Calculated properties

At the r2SCAN+rVV10 level, Va_{Ge}^{0} in monoclinic SnGeSe3 (P21/c) (40 atoms/cell) shows an average displacement of first-nearest-neighbor atoms away from the defect site of 0.068 Å and a greatest distance moved by any host atom of 1.289 Å. At the PBEsol level, tetragonal TaNi4Al5 (110) (P4/mmm) (d_slab = 8.0 Å) (remark: doubtful) shows a density of states within about 0.2 eV of the Fermi energy of 0.597 states/eV per atom. According to HSE06, tetragonal BaCaZn (110) (P4/mmm) (d_slab = 10.9 Å) has a calculated E_gap of 0.00 eV. According to PET-OMAD-S (machine-learned potential), Sr4Mg4GaSiSn2 (Pm) has a B0 of 35 GPa. At the PBEsol level, Mg_{Ga}^{0} in triclinic MgAu8Ga2 (P-1) (33-atom simulation cell, with respect to the elemental phases) shows an energy of formation of -1.03 eV. At the r2SCAN level, Pd substituting for Cu in AgCuIn4 (Cccm) (1 in 6) (remark: doubtful) shows a ΔE_sub of -1.34 eV. At the r2SCAN level, trigonal SrAg2Te2 (10-11) (P-3m1) (d_slab = 14.2 Å) shows a conduction band minimum below the vacuum level of 2.98 eV. According to HSE06, Va_{P}^{0} (site 3 of 3) in monoclinic In6P3AsSb2 (Pm) (24 atoms/cell) has a calculated energy gap between occupied and unoccupied states of 0.000 eV. According to r2SCAN, In8P3Sb5 (Cm) has a lattice parameter a of 7.728 Å, a unit cell dimension b of 4.463 Å and a c lattice constant of 29.37 Å. According to r2SCAN, trigonal La2RhPtP2 (P3m1) has a density of states within about 0.4 eV of the Fermi energy of 0.410 states/eV per atom. At the PBEsol+DMFT level, Pb_{Fe}^{0} in rhombohedral LiFePb2O6 (R3) (40 atoms/cell) shows a largest paramagnetic-state d-shell local moment at long times of 1.287 Bohr magnetons and a largest unscreened (instantaneous) d-shell local moment of 1.896 Bohr magnetons. According to PBEsol, Nb_{Pt}^{0} in tetragonal NbCo2Pt (P4/mmm) (32-atom simulation cell, with respect to the elemental phases) has an energy of formation of 1.75 eV. At the r2SCAN level, monoclinic ordered MoP1.5As0.5 (010) (Cm) (d_slab = 4.7 Å) shows an E_vac − EF of 4.35 eV. At the HSE06 level, Va_{In}^{0} (site 2 of 2) in monoclinic Sc3In3Ga2N8 (P2/m) (32 atoms/cell) (remark: doubtful) shows a net spin magnetic moment per cell of 3 Bohr magnetons. According to mBEEF, rhombohedral GdTlTe2 (11-20) (R-3m) (d_slab = 8.8 Å) has a calculated E_gap of 1.18 eV. At the r2SCAN+rVV10 level, Cs_{Rb} in monoclinic RbBS3 (P21/c) (1/8 substitution) (remark: doubtful: it includes the strain energy of another functional's geometry) shows a ΔE_sub of -0.15 eV. According to PBEsol, the (110) surface of Au6Ag2Ge (Cmmm) (13.8 Å film) has a calculated E_gap of 0.00 eV. According to r2SCAN, the (10-11) surface of ScInO (R-3m) (11.8 Å film) has an E_vac − EF of 3.46 eV. At the r2SCAN level, Va_{Si}^{0} (site 2 of 4) in tetragonal NbW3Si8 (P4/mmm) (48 atoms/cell) shows a density of states within about 0.4 eV of the Fermi energy of 0.263 states/eV per atom. According to HSE06, Va_{Cu}^{0} in tetragonal IrCu2Al9 (P4/mmm) (48 atoms/cell) has a density of states within about 0.4 eV of the Fermi energy of 0.274 states/eV per atom. According to PET-OMat-S (machine-learned potential), InP (P42/mnm) has a formation energy per atom of -0.18 eV/atom. Experiment gives InP (F-43m) a formation enthalpy of -88.7 kJ/mol (298 K). At the PBEsol level, orthorhombic MgRhSi2 (010) (Cmcm) (d_slab = 17.9 Å) shows an E_vac − EF of 3.65 eV. At the PET-OMat-S (machine-learned potential) level, Fe_{Mn} in tetragonal MnAgIn2Te4 (I-42m) (1/4 substitution) shows a ΔE_sub of 0.54 eV. According to PBEsol, the (11-20) surface of BaSnO3 (R-3) (8.5 Å film) has a valence band maximum below the vacuum level of 5.55 eV. Experimentally, BaSnO3 (Pm-3m) has an ionisation energy of 7.01 eV. According to r2SCAN, Pd_{Cu}^{0} (site 2 of 2) in monoclinic YPd6Cu6 (C2/m) (26 atoms/cell) has a density of states within about 0.4 eV of the Fermi energy of 0.316 states/eV per atom. According to rVV10, Br_{S} (site 2 of 3) in monoclinic PdNb2S6 (C2/m) (1/18 substitution) has a ΔE_sub of 0.12 eV. At the PBEsol level, tetragonal Sc3AuIn2 (P4/mmm) (remark: without LO-TO splitting) shows a maximum zone-center phonon frequency (no LO-TO splitting) of 218 cm-1. According to HSE06, S substituting for O (3-fold site) in fergusonite YNbO4 (C2/c) (1 in 16) has a calculated largest gap near EF of 3.837 eV and a calculated energy gap between occupied and unoccupied states of 3.837 eV. Experimentally, undoped YNbO4 (monoclinic fergusonite, C2/c) has a band gap of 4.55 eV (powder, UV-vis diffuse reflectance). At the vdW-DF-cx level, the (110) surface of Ti4Ru5Sn (P4/mmm) (8.7 Å film) shows an E_vac − EF of 4.24 eV. According to PBEsol+SOC, Zr_{Yb} in tetragonal YbCr2Si2 (I4/mmm) (1/5 substitution) (remark: 4f moments left out) has a density of states within about 0.4 eV of the Fermi energy of 0.833 states/eV per atom, a net spin magnetic moment per cell of 3.154 Bohr magnetons, a maximum local spin moment of 0.384 Bohr magnetons and a largest magnitude of the atomic orbital moment μL of 0.003 Bohr magnetons. At the PBEsol level, tetragonal Fe2CuAl3 (110) (P4/mmm) (d_slab = 4.1 Å) shows an E_vac − EF of 4.58 eV. According to r2SCAN, Pb substituting for In (6-fold site) in MgSnIn4S8 (R3m) (1 in 8) has a ΔE_sub of 0.57 eV.